First-principles data

Formula & Symmetry & System & Theory & Remark & Result & experiment \\
\hline
RuIrAgCu & P3m1 & - & GGA-PBEsol & - & Debye temperature from elastic constants 351.9 K & - \\
zinc-blende CdTe & F-43m & +1% biaxial strain in the (001) plane & WC & - & calculated min. direct gap 0.545 eV & unstrained CdTe (sphalerite, F-43m): band gap = 1.5 eV (at Γ) \\
antifluorite dimagnesium stannide & Fm3̄m, no. 225 & ε_biax = +1.5% in the (001) plane & optB88-vdW & - & DOS within ~0.2 eV of EF 0.084 states/eV per atom; E_strain 3.035 meV atom⁻¹; ⟨σ∥⟩ (tension positive) 1.193 GPa & - \\
zinc-blende aluminium phosphide & - & - & LDA & - & V/N 20.1 Å³ per atom & - \\
ordered Mg₀.₅Zn₀.₅O & R3̄m, no. 166 & ε_biax = +1.5% in the (112̄0) plane, all other strains zero & PET-OMAD-S (machine-learned potential) & - & E_strain 5.080 meV atom⁻¹; ⟨σ∥⟩ (tension positive) 5.415 GPa & - \\
AuCu3-type YSn3 & Pm-3m & - & r²SCAN & - & mean magnitude of the group velocity on the Fermi surface 7.611 10⁵ m/s; G_Hill 19.21 GPa; E_VRH 52.30 GPa; elastic tensor component C11 76.68 GPa; elastic tensor component C12 55.85 GPa; elastic tensor component C44 28.92 GPa & - \\
ordered Cs₀.₇₅K₀.₂₅H & Pm3̄m, no. 221 & - & GGA-PBEsol & - & K0 11 GPa & - \\
AlBNP & P3m1 & -1.5% uniaxial strain along [1-100] & GGA-PBEsol & - & K0 178 GPa & - \\
NbTiMo & I4mm, no. 107 & - & GGA-PBEsol & - & V/N 16.2 Å³ per atom & - \\
YSeH & P6̄m2, no. 187 & - & PBE0@PBE & - & calculated energy band gap 2.90 eV & - \\
SrAg₂Ge₂ & I4/mmm, no. 139 & in the SrAg₂Si₂ lattice & rev-vdW-DF2 & - & DOS within ~0.2 eV of EF 0.291 states/eV per atom & - \\
antifluorite disodium selenide & - & [001] axis strained uniaxially by +3% & GW (G0W0 from PBE) & - & calculated min. direct gap 3.552 eV & - \\
zinc(II) selenide (ZnSe) & P6₃/mmc, no. 194 & - & PBE+D3(BJ) & doubtful & DOS within ~0.2 eV of EF 0.084 states/eV per atom & - \\
rock-salt PbSe & Fm-3m & +0.75% biaxial strain in the (001) plane & GGA-PBEsol & - & V/N 28.8 Å³ per atom & unstrained PbSe (Fm-3m): volume = 28.67 Å³/atom (298 K, diffraction) \\
Ba₂SeO & P4/mmm, no. 123 & - & GGA-PBE & - & electron band mass 0.43 m_e & - \\
AlB2-type yttrium diboride & P6/mmm, no. 191 & - & PET-OMAD-S (machine-learned potential) & - & V/N 11.8 Å³ per atom & volume = 12.12 Å³/atom (diffraction) \\
Al₂PN & P4̄m2, no. 115 & - & PET-OMAD-S (machine-learned potential) & - & G_Hill 65.58 GPa; E_VRH 167.0 GPa; maximum zone-centre phonon frequency ω_max of the modelled cell 533.5 cm-1; enthalpy of mixing ΔH_mix from the F4̄3m end members AlP and AlN 259.9 meV atom⁻¹; polycrystalline Poisson's ratio ν (Hill average) 0.273; longitudinal sound speed in the polycrystalline material 8.696 km/s & - \\
B2 ruthenium monoaluminide & - & ε_biax = +1.6% in the (001) plane & GGA-PBEsol & - & lowest ω_opt(Γ) (< 0 if imaginary) 306.3 cm-1; ρph(300 K) in the ab plane 7.267 uOhm cm; c-axis resistivity due to electron-phonon scattering at 300 K 7.047 uOhm cm; λep 0.380; mean free path of electrons at 300 K 8.345 nm & unstrained RuAl (Pm-3m): resistivity = 14.3 μΩ cm (polycrystal, 300 K, van der Pauw) \\
BaMg₂Sb₂ & P3̄m1, no. 164 & ε_biax = -0.8% in the (0001) plane & PW91 & - & calculated min. direct gap 1.580 eV & - \\
ordered Cd₀.₇₅Hg₀.₂₅S & P4̄3m, no. 215 & - & GGA-PBE & - & enthalpy of mixing ΔH_mix from the F4̄3m end members HgS and CdS 2.573 meV atom⁻¹ & - \\
L12 TiPd₃ & Pm3̄m, no. 221 & [001] axis strained uniaxially by -0.8% & GGA-PBEsol & - & V/N 14.4 Å³ per atom & unstrained TiPd3 (Pm-3m): volume = 13.94 Å³/atom (diffraction) \\
HfNbC₂ & I4₁/amd, no. 141 & - & GGA-PBEsol & - & K0 286 GPa & - \\
Sc₂SN & P4/mmm, no. 123 & - & LDA & doubtful: the cell and its end members may not have kept one structure & enthalpy of mixing ΔH_mix from the Fm3̄m end members ScS and ScN 304.8 meV atom⁻¹ & - \\
zinc-blende boron monoarsenide & - & - & HSE06@PBE & - & calculated min. direct gap 4.096 eV & smallest direct gap = 4.12 eV (298 K, ellipsometry) \\